Simulation summary

| crystal | symmetry | theory | result | experiment |
|---|---|---|---|---|
| ThRuSi | No. 109 | DFT-r2SCAN | magnetic moment 0.0 μB/atom | - |
| Rb2LiEuCl6 | Fm-3m | DFT-r2SCAN | calculated band gap E_g 0.3 eV | - |
| K4Ag2Te3 | Cmcm | DFT-r2SCAN | magnetic moment 0.0 μB/atom | - |
| BaCa2 | No. 139 | DFT-r2SCAN | mass per unit volume 2.37 g/cc | - |
| sodium gadolinium tetrafluoride (NaGdF4) | No. 143 | DFT-PBE | mass per unit volume 5.42 g/cc; E_compound − E_competing phases -35 meV atom⁻¹; cohesion energy 5.20 eV atom⁻¹ | - |
| BiCdSe2I | No. 12 | r2SCAN+rVV10 | magnetic moment 0.0 μB/atom | - |
| Hf2Nb2O9 | No. 166 | DFT-PBE | ΔE_f -3.0 eV atom⁻¹ | - |
| rubidium hexafluorotantalate(V) (RbTaF6) | No. 225 | DFT-HSE06 | ΔE_f -3.4 eV atom⁻¹ | - |
| half-Heusler LiMgSb | - | DFT-PBE | mean atomic volume 25 Å^3/atom | - |
| NFO (NiFe2O4) | No. 5 | r2SCAN+U | mean atomic volume 10 Å^3/atom | - |
| K2Sr8O9 | No. 166 | r2SCAN+rVV10 | magnetic moment 0.0 μB/atom | - |
| C14 W2Co3Si | - | DFT-r2SCAN | mass per unit volume 13.40 g/cc; cohesion energy 5.97 eV atom⁻¹; DOS at E_F 0.89 per eV per atom | - |
| Li3GdSb2 | P-3m1 | DFT-PBE | mass per unit volume 5.38 g/cc; E_compound − E_competing phases -30 meV atom⁻¹; cohesion energy 3.17 eV atom⁻¹ | - |
| Hg4SeF2 | No. 42 | DFT-HSE06 | calculated band gap E_g 1.7 eV | - |
| BaFeO3 | No. 140 | r2SCAN+U | mean atomic volume 12 Å^3/atom | BaFeO3 (R3m): volume 13.08 Å³/atom (293 K, diffraction) |
| greigite (triiron tetrasulfide) | No. 227 | r2SCAN+rVV10 | largest atom-resolved magnetic moment 3.41 μB; μ_0M 0.39 T; Fermi-level spin polarization magnitude 93 %; magnetic energy difference ΔE = E_other − E_FM (lowest-energy other order) -325 meV per magnetic atom | ordered moment 3.25 μB (for Fe, 10 K, neutron powder diffraction), net moment 0.534 μB/atom (at 5 K, from the saturation magnetisation, on a powder of microcrystals) |